| crystal | space group | system | functional | result | expt. |
|---|---|---|---|---|---|
| CoNi₄Cu₃ | P2/m | +2% biaxial strain in the (001) plane | GGA-PBEsol | magnetic moment 0.4 μB/atom | - |
| Pt₂Al₃ | P6₃/mmc | at 9 GPa | r2SCAN-L | average DOS within approximately ±0.2 eV of the Fermi level 0.389 states/eV per atom | - |
| In₄NP₂As | Pm | -2% biaxial strain in the (100) plane | PET-OMat-S (machine-learned potential) | strain energy 8.292 meV per atom; direction-averaged in-plane stress σ_ip (positive for tension) -2.864 GPa | - |
| niobium ditelluride (NbTe₂) | P-6m2 | -3% uniaxial strain along [1-100] | rVV10 | volume 27 Å^3/atom | unstrained NbTe2 (C2/m): volume 26.20 Å³/atom (diffraction) |
| Ti₂WAl | P4/mmm | - | HSE | average DOS within approximately ±0.2 eV of the Fermi level 0.354 states/eV per atom; ⟨v_F⟩ 5.953 10⁵ m/s | - |
| Li2RaSiSe4 | I-42m | - | GGA-PBEsol | elastic stiffness coefficient c13 24.95 GPa; elastic stiffness coefficient c33 48.35 GPa; elastic stiffness coefficient c44 16.00 GPa; polycrystalline Poisson's ratio ν (Hill average) 0.294; polycrystalline longitudinal elastic wave velocity v_l 3.562 km/s; polycrystalline shear wave velocity 1.923 km/s | - |
| MgScIn₆ | P4/mmm | - | r²SCAN | volume 23 Å^3/atom | - |
| Ta₂TiWCo₈ | P-4m2 | at 4 GPa | DFT-LDA | average DOS within approximately ±0.4 eV of the Fermi level 1.563 states/eV per atom; spin polarization near E_F -4.92 %; maximum site-projected spin moment 0.189 μB | - |